Computed values

SnZn₂Ba in R-3m
functional: GGA-PBEsol
remark: without LO-TO splitting
highest-frequency Γ mode without LO–TO splitting: 156 1/cm

RbCeS2 in R-3m, +1.2% uniaxial strain along [1-100]
functional: GGA-PBEsol
V/N: 28.6 Å³/atom
experiment: unstrained RbCeS2 (R-3m): volume 29.77 Å³/atom (293 K, diffraction)

TlHF₂ in R-3m, -1% axial strain in the [0001] direction
functional: DD-r²SCANH
calculated VBM–CBM gap: 6.79 eV

Ga5BSb6 in Pmm2
functional: PET-OMAD-S+D3(BJ) (machine-learned potential)
E_form: 0.05 eV per atom

SnPb₂SSe₂ in P-3m1
functional: PET-OMat-S (machine-learned potential)
V/N: 28.3 Å³/atom

KGeSb in P63mc
functional: GGA-PBEsol
remark: without LO-TO splitting
highest-frequency Γ mode without LO–TO splitting: 219 1/cm

Al₃CuTi₂ in R-3m, (11-20) biaxial strain, ε = +2.25%
functional: PBEsol+SOC
mean density of states in a window of roughly ±0.2 eV centred on EF: 0.956 states/eV per atom
max. atomic spin moment ms: 0.229 Bohr magnetons
largest single-atom μ_orb (magnitude): 0.003 Bohr magnetons

Bi₄Se₃O₄ in Amm2, (010) biaxial strain, ε = -2.4%
functional: GGA-PBEsol
remark: without LO-TO splitting
highest-frequency Γ mode without LO–TO splitting: 411 1/cm

Rb₃Br₂Cl in Cmcm
functional: GGA-PBEsol
me*: 0.38 m₀

Li2TiCrS4 in P2/m
functional: MACE-MPA-0 (machine-learned potential)
remark: without LO-TO splitting
highest-frequency Γ mode without LO–TO splitting: 303 1/cm

In₂Ti₃Al₃ in Amm2, at the lattice parameters of Mg₃Ti₃In₂
functional: HSE06 hybrid DFT
remark: doubtful: the cells may be in different spin or electronic states, so their differences needn't come from the stated change
mean density of states in a window of roughly ±0.2 eV centred on EF: 0.488 states/eV per atom
spin polarisation near the Fermi level: -29.27 %
max. atomic spin moment ms: 1.063 Bohr magnetons

La₄N₂Te₃ in C2/c
functional: HSE06 hybrid DFT
lowest zone-center optical phonon frequency (negative if imaginary): 54.64 1/cm

Au₂TaMg in Pmmm
functional: HSE06 hybrid DFT
bulk modulus B0: 131 GPa

CdAg₂SiSe₃Te in Cm, (100) biaxial strain, ε = -1.5%
functional: HSE06 hybrid DFT
lattice parameter along the a axis: 8.539 Å
b lattice parameter: 8.219 Å
c: 7.319 Å
crystallographic density Dx: 5.573 g/cm^3
average distance from each atom to its closest neighbor: 2.451 Å
minimum first-shell distance around Ag: 2.632 Å

AlCu₂Ag in P4/mmm
functional: GGA-PBEsol
remark: without LO-TO splitting
highest-frequency Γ mode without LO–TO splitting: 267 1/cm

CaAsPN₄ in Cc
functional: DD-RSH-CAM
calculated VBM–CBM gap: 5.44 eV